Simulation summary

Formula  Space group  Case  measured  Method  Remark  Result
Ca4O4BrCl3  Cm, No. 8  -  -  r2SCAN+D4  -  calculated band-gap energy 3.46 eV
Pd2NiMg  P4/mmm, No. 123  -  -  r2SCAN meta-GGA  doubtful  mean density of states in a window of roughly ±0.2 eV centred on EF 0.696 states/eV per atom; average Fermi velocity 3.494 10⁵ m/s
Ba4Ge3O10  I4/mmm  +0.75% uniaxial strain along [110]  -  SCAN  -  calculated band-gap energy 0.98 eV
GeSe2  P3121, No. 152  -  -  SevenNet-0 (machine-learned potential)  -  ω_max(Γ) of the simulation cell 252.3 1/cm
Sc6InAgZn4  I4/mmm  -  -  r2SCAN meta-GGA  -  calculated band-gap energy 0.00 eV
SrBa3Cl8  Pm-3m, No. 221  -  -  revTPSS  doubtful: it includes the strain energy of another functional's geometry  E_form -2.64 eV/atom
RbCsSc2Se4  P-6m2  on the lattice of RbCsSc2S4  -  DFT (PBEsol)  without LO-TO splitting  maximum zone-center phonon frequency (no LO-TO splitting) 320 1/cm
Ti2Se  P63/mmc, No. 194  in the unit cell of Zr2Se  -  PBEsol+DMFT  -  largest local d moment surviving at long times in the paramagnet 0.217 μ_B; max. instantaneous d moment 1.678 μ_B; ratio of the quasiparticle effective mass to the band mass 1.334
AlInSc2N4  Cmmm, No. 65  -  -  r2SCAN meta-GGA  -  lattice parameter a 6.298 angstrom; b-axis lattice constant 8.931 angstrom; c-axis lattice parameter 3.129 angstrom; calculated density 5.430 g/cm3; mean nearest-neighbour distance 2.174 angstrom; shortest Sc–neighbor distance in the first coordination shell 2.221 angstrom
In3Al2Sb5  Cm  -  -  DFT (PBEsol)  -  volume 32.3 Å³/atom
Ta2SrO6  P-31m, No. 162  -  Ta2SrO6 (Pnma): volume = 13.12 Å³/atom (diffraction)  DFT (PBEsol)  -  volume 14.3 Å³/atom
Ag4Sc3Y  Im-3m, No. 229  -  -  PET-OMAD-S (machine-learned potential)  -  volume 20.3 Å³/atom
Sn2Si4GeC  Cmm2, No. 35  -  -  PET-MAD-S 1.6 (machine-learned potential)  -  volume 20.6 Å³/atom
AuRb2As  Cmcm, No. 63  -  -  PET-OMAD-S+D3(BJ) (machine-learned potential)  -  Hill shear modulus 10.91 GPa; VRH Young's modulus 28.63 GPa; Poisson's ratio (Hill) 0.312; isotropic aggregate VP 2.509 km/s; aggregate shear-wave velocity VS 1.312 km/s; Debye temperature from elastic wave velocities 142.2 K
ScVO4  P2/c  -  ScVO4 (I41/amd): volume = 11.79 Å³/atom (296 K, diffraction)  PET-OMAD-S (machine-learned potential)  -  volume 10.0 Å³/atom
CaSrI4  P2/m, No. 10  -2% (100) biaxial strain  -  rVV10  -  volume 41.5 Å³/atom
Ag4Ni4Ge  I4/mmm, No. 139  -  -  MACE-MPA-0 (machine-learned potential)  -  elastic modulus C44 55.63 GPa; Poisson's ratio (Hill) 0.351; isotropic aggregate VP 4.133 km/s; aggregate shear-wave velocity VS 1.980 km/s; Debye temperature from elastic wave velocities 271.4 K
Ga3ZnCa  I-4m2, No. 119  -  -  PET-MAD-S 1.6 (machine-learned potential)  -  lowest zone-centre optic mode frequency (negative when imaginary) 42.83 1/cm
Sr2Pt2Sn  Immm  -  -  PET-OMat-S (machine-learned potential)  -  Hill shear modulus 26.62 GPa; VRH Young's modulus 69.94 GPa; Poisson's ratio (Hill) 0.314; isotropic aggregate VP 3.335 km/s; aggregate shear-wave velocity VS 1.738 km/s; Debye temperature from elastic wave velocities 196.0 K
AlBAs2  P-4m2, No. 115  -0.5% (001) biaxial strain  -  DFT (PBEsol)  -  strain energy 0.498 meV/atom; direction-averaged in-plane stress σip (positive for tension) -0.875 GPa
SnMgBeSiP4  I-4, No. 82  -  -  DFT (PBEsol)  -  mh* (harmonic average over directions) 0.300 mₑ; Hill shear modulus 38.54 GPa; VRH Young's modulus 98.90 GPa; elastic modulus C11 106.1 GPa; elastic modulus C12 58.07 GPa
GaRbGeBr2Cl4  C2, No. 5  -  -  DFT (PBEsol)  -  volume 31.2 Å³/atom
LiCsI2  P4/nmm, No. 129  -  -  GW (G0W0 from r2SCAN)  -  calculated band-gap energy 5.67 eV
ZnPd6Hf  P4/mmm, No. 123  +1.5% (001) biaxial strain  -  DFT (PBEsol)  without LO-TO splitting  maximum zone-center phonon frequency (no LO-TO splitting) 215 1/cm